{"compound": "orthorhombic Na7Sr8Mn8TlH48 (01-1)", "space_group": "Imm2", "method": "r²SCAN", "remark": "may be polar", "surface energy γ [J m-2]": 0.4}
{"compound": "NdNiAl4", "space_group": "Cmcm", "method": "r²SCAN", "atomic volume [Å³ per atom]": 18}
{"compound": "trigonal lithium europium copper phosphide LiEuCu2P2", "space_group": "P-3m1", "method": "r²SCAN", "elongation of the Wulff shape": 1, "ECS flatness": 1.35, "fractional area of the dominant set of symmetry-equivalent faces on the Wulff polyhedron [%]": 43, "area-averaged γ of the equilibrium crystal shape (ECS) [J m-2]": 0.81, "E_form (5 nm NP) [eV per atom]": -0.695, "equilibrium morphology sphericity": 0.88}
{"compound": "orthorhombic molybdenum nitride Mo4N3", "space_group": "Imm2", "method": "r²SCAN", "G-modulus [GPa]": 186, "modulus of elasticity [GPa]": 474}
{"compound": "tetragonal zinc indium tin phosphide ZnIn2SnP4 (001)", "space_group": "I-4", "method": "r²SCAN+rVV10", "remark": "may be polar", "surface energy γ [J m-2]": 1.2}
{"compound": "triclinic FeC3O3S (001)", "space_group": "P-1", "method": "RPBE", "CH3 adsorption energy (RPBE) [eV]": 1.39}
{"compound": "monoclinic cesium silver selenide CsAg3Se2", "space_group": "C2/m", "method": "r²SCAN+rVV10", "mass density [g/cm³]": 6.65, "energy above the convex hull of competing phases [meV/atom]": -20, "cohesive energy [eV per atom]": 3.15}
{"compound": "tetragonal ordered Ge0.5Si0.5S2", "space_group": "I-4", "method": "r²SCAN", "G-modulus [GPa]": 19, "modulus of elasticity [GPa]": 46}
{"compound": "trigonal aluminum tungsten oxide Al2WO6", "space_group": "P-31m", "method": "HSE", "calculated band gap [eV]": 3.8}
{"compound": "monoclinic PdSe2O5", "space_group": "C2/c", "method": "HSE06+D3", "calculated band gap [eV]": 3.0}
{"compound": "rhombohedral intermetallic Ta8Os", "space_group": "R-3", "method": "r²SCAN", "calculated band gap [eV]": 0.0}
{"compound": "monoclinic intermetallic BaNi2Sn2", "space_group": "C2/m", "method": "r²SCAN", "atomic volume [Å³ per atom]": 23}
{"compound": "orthorhombic PtGeSe", "space_group": "Pca2_1", "system": "neutral Se vacancy, under selenium-rich conditions", "method": "r²SCAN", "formation enthalpy [eV]": 3.2}
{"compound": "rhombohedral yttrium arsenide Y4As3 (01-15)", "space_group": "R-3m", "method": "r²SCAN", "E_vac − E_F [eV]": 3.4}
{"compound": "orthorhombic hafnium cobalt silicide HfCo3Si2 (001)", "space_group": "Pmmn", "method": "PET-MAD, on structures that it relaxed and DFT didn't", "remark": "on (001), O next to Hf, H to Co and Hf", "MLIP activation barrier E_a for dissociation of adsorbed H2O at MLIP-optimized geometries [eV]": 0.19, "E_TS for H2O dissociation (relaxed and evaluated with an ML potential) [eV]": -0.83}
{"compound": "orthorhombic SrAg2GeS4", "space_group": "I222", "method": "r²SCAN", "E_form of the lowest-energy stoichiometric antisite pair [eV]": 0.86}
{"compound": "orthorhombic intermetallic SrNiAl2 (111)", "space_group": "Cmcm", "method": "RPA, on RPBE's structures", "RPA adsorption energy of CO [eV]": -0.93}
{"compound": "orthorhombic CuGeO3", "method": "r²SCAN+rVV10", "atomic volume [Å³ per atom]": 12, "expt.": "volume = 11.95 Å³/atom (diffraction)"}
{"compound": "smithsonite (ZnCO3)", "method": "r²SCAN+rVV10", "magnetic moment per atom [Bohr magnetons per atom]": 0.0}
{"compound": "hexagonal nickel platinum silicide Ni12Pt2Si7", "space_group": "P-6", "system": "neutral Pt vacancy", "method": "GGA-PBEsol", "vacancy-induced Δμ_tot [μ_B]": 0.00}
{"compound": "monoclinic AgGaSeS", "space_group": "Cc", "method": "r²SCANh", "calculated direct gap E_g^dir [eV]": 1.84, "calculated E_g (with SOC) [eV]": 1.82, "mass density [g/cm³]": 5.20, "energy above the convex hull of competing phases [meV/atom]": 3, "expt.": "AgGaSeS (alloy, I-42d): band gap = 2.33 eV (nanostructure, UV-vis absorption edge extrapolation)"}
{"compound": "trigonal yttrium zirconium nitride Y3Zr2N4 (0001)", "space_group": "P-3m1", "method": "r²SCAN", "remark": "on (0001), next to Y", "r2SCAN dissociative adsorption energy of H2O (adjacent fragments) [eV]": -3.73}
{"compound": "orthorhombic intermetallic NbCuAl", "space_group": "Amm2", "method": "r²SCAN", "rms electron velocity at the Fermi level [10⁵ m/s]": 2.47, "unscreened plasma frequency along a [eV]": 2.89, "ω_p,b [eV]": 1.98, "c-axis plasma frequency [eV]": 1.86}
{"compound": "SrAuSn3", "space_group": "I4mm", "system": "(112) surface", "method": "r²SCAN", "surface energy γ [J m-2]": 0.4}
{"compound": "orthorhombic zirconium titanium nitride Zr2TiN3", "space_group": "Immm", "system": "dilute H dopant", "method": "r²SCAN", "ΔH_sol(H on N site) [eV]": 0.01, "enthalpy of solution of H substituting for N at the solubility limit [eV]": 0.47, "ΔV per H-for-N substitution [Å^3]": -0.3}
{"compound": "orthorhombic cadmium beryllium telluride Cd2BeTe3 (110)", "space_group": "Cmc2_1", "method": "r²SCAN+rVV10", "surface energy γ [J m-2]": 0.4}
{"compound": "rhombohedral Na4Al3Si3O12(OH)", "space_group": "R3c", "system": "(11-20) slab", "method": "band alignment in G0W0 (on r²SCAN's bands)", "remark": "a learned potential puts a cut that couldn't be used 0.17 J/m² lower", "G0W0 ionization potential of the most stable surface [eV]": 9.80, "E_vac − E_CBM (G_0W_0) [eV]": 1.65}
{"compound": "Hf6C", "space_group": "P-31m", "system": "dilute Ir solute", "method": "r²SCAN", "solution enthalpy ΔH_sol of iridium [eV]": -0.04, "dissolution energy of iridium at saturation [eV]": 2.39, "change in supercell volume due to one Ir atom [Å^3]": -11.1}
{"compound": "monoclinic zinc titanium tantalum oxide ZnTiTa2O8 (10-1)", "space_group": "P2", "method": "r²SCAN", "surface energy γ [J m-2]": 1.2}
{"compound": "tetragonal strontium zirconium oxide Sr3ZrO5", "space_group": "I4/mcm", "method": "r²SCAN+rVV10", "magnetic moment per atom [Bohr magnetons per atom]": 0.0}
{"compound": "orthorhombic hafnium tantalum boride HfTaB2 (001)", "space_group": "Amm2", "method": "r²SCAN", "ΔE_F* (r2SCAN) [eV]": -2.719}
{"compound": "orthorhombic intermetallic CaYMg6 (104)", "space_group": "Amm2", "method": "r²SCAN", "surface energy γ [J m-2]": 0.8}